PET-OMat-S (machine-learned potential) predicts that matlockite-type SrFCl has a volume of 20.5 Å³ per atom. As measured, it has a volume of 19.74 Å³/atom (diffraction).
DFT-PBE predicts that trigonal ordered InSb0.5As0.5 (space group #156) has a volume of 32.7 Å³ per atom.
DFT-PBE predicts that Y3TlZnP4 (space group P-43m) (+1.6% biaxial strain in the (001) plane) has a volume of 30.8 Å³ per atom.
MACE-MPA-0+D3(BJ) (machine-learned potential) predicts that orthorhombic ordered Hf0.25Zr0.25Ti0.5O2 (space group #25) (under an applied pressure of 5 GPa) has a volume of 10.3 Å³ per atom.
AM05 gives orthorhombic PbBaAsI (space group #25) (remark: doubtful: it relaxed to a cell whose proportions differ from the given one's by over 8%) a volume of 49.2 Å³ per atom.
DFT-PBEsol gives zinc-blende BeSe (uniaxial strain ε = -3.6% along [111]) a volume of 16.5 Å³ per atom.
PET-OMat-S (machine-learned potential) gives orthorhombic ordered Ta0.5Nb0.5MoP2 (space group #44) ((100) biaxial strain, ε = +0.8%) a volume of 15.4 Å³ per atom.
DFT (LDA) predicts that ZnO (space group P63/mmc) has a volume of 12.7 Å³ per atom. Measurements on ZnO (P63mc) find a volume of 11.80 Å³/atom (diffraction).
DFT-PBEsol predicts that monoclinic SiCO4 (space group #5) (under an applied pressure of 2.5 GPa) has a volume of 12.3 Å³ per atom.
DFT-PBE predicts that fluorite-type LaH2 (space group #225) (uniaxial strain ε = +0.75% along [001]) has a volume of 15.2 Å³ per atom. Experimentally, unstrained LaH2 (Fm-3m) has a volume of 15.00 Å³/atom (diffraction).
DFT-PBEsol predicts that Pb3Si3N8 (space group P-6) has a volume of 13.7 Å³ per atom.
AM05 gives orthorhombic ordered Cd0.75Zn0.25Se (space group #65) a volume of 21.5 Å³ per atom.
optB88-vdW gives cubic SnAgMgLi (space group #216) a volume of 19.3 Å³ per atom.
CHGNet 0.3.0+D3(BJ) (machine-learned potential) predicts that tetragonal ordered ZnS0.5Se0.5 (space group #115) ((001) biaxial strain, ε = +1%) has a volume of 21.0 Å³ per atom.
DFT-PBE gives tetragonal NiFeTmSi3 (space group #139) a volume of 14.9 Å³ per atom.
DFT-r2SCAN predicts that hexagonal LiNaS (space group #194) has a volume of 17.7 Å³ per atom.
MACE-MPA-0 (machine-learned potential) gives trigonal Zn2MgTe3 (space group #156) a volume of 31.4 Å³ per atom.
EAM (force field) predicts that orthorhombic MoTa2 (space group #69) has a volume of 17.1 Å³ per atom.
CHGNet 0.3.0 (machine-learned potential) gives CrCoCuGa (space group P4mm) (at 12 GPa) (remark: doubtful: it relaxed to a cell whose proportions differ from the given one's by over 8%) a volume of 11.5 Å³ per atom.
DFT-PBE predicts that BaSrCaMgSn2O8 (space group P3m1) has a volume of 15.6 Å³ per atom.
DFT-PBE predicts that monoclinic Al4Ga4N7As (space group #6) (under an applied pressure of 4.5 GPa) has a volume of 12.1 Å³ per atom.
revPBE gives cubic PbVCs2I6 (space group #225) a volume of 45.9 Å³ per atom.
DFT-r2SCAN predicts that 1:2 ordered perovskite Nb2MgBa3O9 (uniaxial strain ε = -1.2% along [0001]) has a volume of 13.6 Å³ per atom. Measurements on unstrained Nb2MgBa3O9 (P-3m1) find a volume of 13.65 Å³/atom (diffraction).
PBE+D3(BJ) gives trigonal ordered In0.25Ga0.75Te0.25Se0.75 (space group #156) ((0001) biaxial strain, ε = -0.75%) a volume of 26.8 Å³ per atom.
DFT-PBE predicts that trigonal Al2GaNi2 (space group #156) has a volume of 14.0 Å³ per atom.
DFT-r2SCAN predicts that orthorhombic VZrHf2O8 (space group #65) has a volume of 11.9 Å³ per atom.
PBE+D3 gives InAlP2 (space group P3m1) a volume of 23.2 Å³ per atom.
DFT-r2SCAN predicts that Ga2AlPAs2 (space group I-4m2) has a volume of 22.1 Å³ per atom.
DFT-PBEsol gives trigonal Pb2ZrBa3O9 (space group #164) a volume of 15.3 Å³ per atom.
PET-OMat-S (machine-learned potential) predicts that rhombohedral IrFe (space group #166) ((0001) biaxial strain, ε = +1.5%) has a volume of 13.4 Å³ per atom.
SevenNet-l3i5+D3(BJ) (machine-learned potential) predicts that monoclinic ordered Si0.5Ge2.5N4 (space group #6) ((001) biaxial strain, ε = +1.6%) has a volume of 12.3 Å³ per atom.
DFT-PBE gives Ba2RuSnO6 (space group P4/mmm) (remark: doubtful) a volume of 14.0 Å³ per atom.